We ran PBEsol on LaIrIn5 (P4/mmm) and found that its length of lattice vector a is 4.677 Å and its unit-cell edge length c is 7.543 Å. Experiment gives it a = 4.69 Å (single crystal, single-crystal X-ray diffraction).
We ran PBE on AlBP2 (P-4m2) (remark: doubtful: the cell and its end members may not have kept one structure) and found that its mixing enthalpy with respect to F-43m BP and F-43m AlP is 262.5 meV/atom.
When 3R-copper indium oxide is calculated with r2SCAN, the heat of formation is -1.33 eV atom⁻¹.
When brookite titanium dioxide (Pbca) is calculated with PBE, the length of lattice vector a is 5.168 Å, the lattice constant b is 9.260 Å, the unit-cell edge length c is 5.505 Å, the crystallographic density Dx is 4.027 g/cm^3, the average nearest-neighbor distance ⟨dNN⟩ is 1.883 Å and the minimum distance between any two atoms is 1.860 Å. Experiment gives TiO2 (Pbca) a = 5.138 Å (single crystal, 298 K, single-crystal X-ray diffraction, on the paper's own axes) and a density of 4 g/cm³ (brookite).
When a nickel diantimonide(100) slab (Pnnm) (film 13.1 angstroms in thickness) is calculated with LDA (remark: doubtful: it includes the strain energy of another functional's geometry), the γ_surf is 1.43 J m⁻².
We ran LDA on Si_P (site 5 of 6) in triclinic ruthenium tetraphosphide (4.17% Si substitution) and found that its length of lattice vector a is 4.664 Å, its lattice constant b is 7.143 Å, its unit-cell edge length c is 7.456 Å, its average nearest-neighbor distance at the 4-coordinate dopant site is 2.320 Å and its volume change per atom is 0.347 %.
We ran RPBE on a 4H-gold(0001) slab (film 16.8 angstroms in thickness) and found that its near-Fermi-level density of states (DOS, window half-width ≈ 0.2 eV) is 0.306 states/eV per atom.
We ran r2SCAN+rVV10 on a neutral Ge-on-Bi antisite (site 2 of 2) in GeBi2Te4 (R3m) (28-atom cell, from the pure elements) and found that its defect formation enthalpy ΔHf is 0.52 eV.